DFT results

RbLiWO4 (space group I-4) by LDA -> electron effective mass 0.70 m_e
TiGeSi (space group F222) by PBEsol -> ρ(300 K) 12.7 uOhm cm
AgCNS (space group R3m), +0.5% uniaxial strain along [1-100] by r2SCAN -> a-axis length 4.261 angstrom, cell length c 17.42 angstrom, theoretical density 3.031 g/cm³, nearest-neighbor distance averaged over all atoms 1.545 angstrom, shortest S–neighbor distance in the first coordination shell 1.655 angstrom, distance from sulfur to the furthest atom in its first coordination sphere 1.655 angstrom [measured: unstrained AgCNS (C2/c): density 3.746 g/cm³]
LiBaN (space group P42/mmc), cell parameters taken from LiSrN by PBEsol -> calculated band-gap energy 0.00 eV
Mn2IrGe (space group P4/mmm) by PET-OMat-S (machine-learned potential) (remark: without LO-TO splitting) -> maximum zone-center phonon frequency (no LO-TO splitting) 266 1/cm
RbKTl2S2 (space group Pm) by r²SCAN+D3(BJ) -> average volume per atom 32.2 Å³/atom
BaMgCu2V2O8 (space group P-3) by SCAN+rVV10 -> calculated band-gap energy 1.95 eV
Cd3Zn2SeSTe3 (space group Cm) by r²SCAN+rVV10 -> hole effective mass (harmonic mean over directions) 0.247 m_e
zinc-blende ZnS (space group F-43m), -3% [001] uniaxial strain, lateral dimensions fixed by rSCAN -> calculated band-gap energy 2.70 eV [measured: unstrained ZnS (F-43m): band gap 3.7 eV (295 K, optical transmission)]
CdMn4Se4Te (space group Cm) by PBEsol (remark: not the ground state) -> theoretical density 4.884 g/cm³, nearest-neighbor distance averaged over all atoms 2.541 angstrom, a-axis length 13.96 angstrom, cell length b 4.214 angstrom, cell length c 10.31 angstrom, lattice parameter β (conventional cell) 119.6 degrees
BaSrCu3O5 (space group Amm2) by r2SCAN -> lowest q = 0 optical phonon frequency ν_opt (minus sign if imaginary) 50.94 1/cm
CsKO2Cl (space group Cm) by PBEsol -> calculated band-gap energy 0.00 eV
Pb2SnSeTe2 (space group Imm2) by r2SCAN -> average volume per atom 32.4 Å³/atom
Cs3AuSeS (space group R3c) by PBEsol (remark: without LO-TO splitting) -> maximum zone-center phonon frequency (no LO-TO splitting) 336 1/cm
IrAg2Cu3 (space group P2/m) by PBEsol -> formation energy per atom 0.18 eV per atom
SrRuRhAs2 (space group I-4m2) by HSE06 -> formation energy per atom -0.93 eV per atom
magnesium cyanamide (MgCN2) (space group R-3m) by HSE06 -> average volume per atom 10.9 Å³/atom
cesium hexafluoroosmate(V) (CsOsF6) (space group R-3m), shear strain of +3.6% between the [1-100] and [11-20] directions by PBEsol -> maximum site-projected spin moment 1.586 Bohr magnetons, E(ε) − E(0) 0.551 meV per atom, tangential stress 0.261 GPa
BaSe2S (space group P-421m) by r2SCAN (remark: without LO-TO splitting) -> maximum zone-center phonon frequency (no LO-TO splitting) 365 1/cm
SrLaAgSe3 (space group Cmcm) by LDA -> formation energy per atom -1.57 eV per atom
lanthanum yttrium oxide (LaYO3) (space group P-3m1), +2% [0001] uniaxial strain by PBEsol -> calculated Eg^dir 3.910 eV
GaAl3N2Sb2 (space group Cmm2) by HISS -> lowest q = 0 optical phonon frequency ν_opt (minus sign if imaginary) -96.45 1/cm
YScInN3 (space group Imm2) by PBEsol -> average volume per atom 12.7 Å³/atom
MoPtO4 (space group I41md), cell parameters taken from MnPtO4 by HSE06 (remark: doubtful) -> calculated Eg^dir 0.864 eV
SrMg4 (space group I4/m) by HSE06 -> electronic density of states near the Fermi level (within about 0.2 eV) 0.421 states/eV per atom
CrB-type nickel monoboride by TM -> formation energy per atom -0.32 eV per atom [measured: formation enthalpy -46.4 kJ/mol, or -0.24 eV/atom (orthorhombic, 298 K)]
Sr3FeCu2O6 (space group C2/m), cell parameters taken from Ca3FeCu2O6 by r2SCAN -> net magnetic moment μ 0.29 μ_B/atom
K3AlP2 (space group Ibam), +1.6% isotropic strain within the (001) plane by r2SCAN (remark: without LO-TO splitting) -> maximum zone-center phonon frequency (no LO-TO splitting) 368 1/cm
Sr2Ca3Bi2O2 (space group P-4m2) by optB86b-vdW -> electron effective mass 0.16 m_e
Sr2CuS3 (space group Immm) by HSE06 -> formation energy per atom -1.55 eV per atom
Sc2Te2Se (space group Cc), +4.5% shear strain between [010] and [001] by r2SCAN -> E(ε) − E(0) 6.509 meV per atom, tangential stress 1.624 GPa
PdSn2 (space group I4/mcm) by PBEsol -> theoretical density 9.242 g/cm³, nearest-neighbor distance averaged over all atoms 2.848 angstrom, a-axis length 6.558 angstrom, cell length c 5.746 angstrom, mean bond length between the Pd site and its 10 nearest neighbours 2.853 angstrom